Calculated properties

crystal & space group & system & theory & V/N [Å3/atom] & measured \\
\hline
BeCu$_{2}$SiS$_{4}$ & No. 82 & - & LDA & 15.8 & - \\
InTe & No. 225 & +1% uniaxial strain along [110] & r2SCAN+D3(BJ) & 29.4 & unstrained InTe (Fm-3m): volume 29.22 Å³/atom (diffraction) \\
Cu$_{3}$AsS$_{3}$Se & No. 8 & - & r²SCAN & 18.9 & - \\
HgGeTeO6 & P312 & - & SCAN & 12.4 & - \\
Pt$_{2}$NiAl$_{3}$ & No. 115 & at 4 GPa & WC & 16.2 & - \\
C2H6Br2SSe & P21/c & at 1.5 GPa & HSE06+D3(BJ) & 13.4 & C2H6Br2SSe (P21/c) at ambient pressure: volume 14.88 Å³/atom (100 K, diffraction) \\
K2TaCl6 & Fm-3m & - & PBEsol & 25.7 & volume 27.72 Å³/atom (293 K, diffraction) \\
Mg$_{2}$CuGaSe$_{4}$ & No. 82 & at 2 GPa & MACE-MPA-0+D3(BJ) (machine-learned potential) & 23.0 & - \\
PtNiGe$_{2}$ & No. 6 & - & r²SCAN & 14.9 & - \\
SnZrO$_{3}$ & No. 38 & - & vdW-DF & 15.5 & - \\
Li$_{6}$AsBi & No. 187 & - & PBEsol & 18.2 & - \\
Cd$_{4}$MnS$_{4}$Se & No. 82 & spins ferromagnetic & PBEsol & 24.3 & - \\
rutile-type PdF$_{2}$ & - & started as Pnnm & PET-MAD-S 1.6 (machine-learned potential) & 13.4 & volume 13.87 Å³/atom (diffraction) \\
Ga$_{3}$Se$_{2}$S & No. 156 & - & HSE06+D3 & 24.1 & - \\
Nb3MoRu2 & P4/mmm & - & LDA & 15.6 & - \\
Sn2VS3Te3 & P3m1 & - & r2SCAN+rVV10 & 26.0 & - \\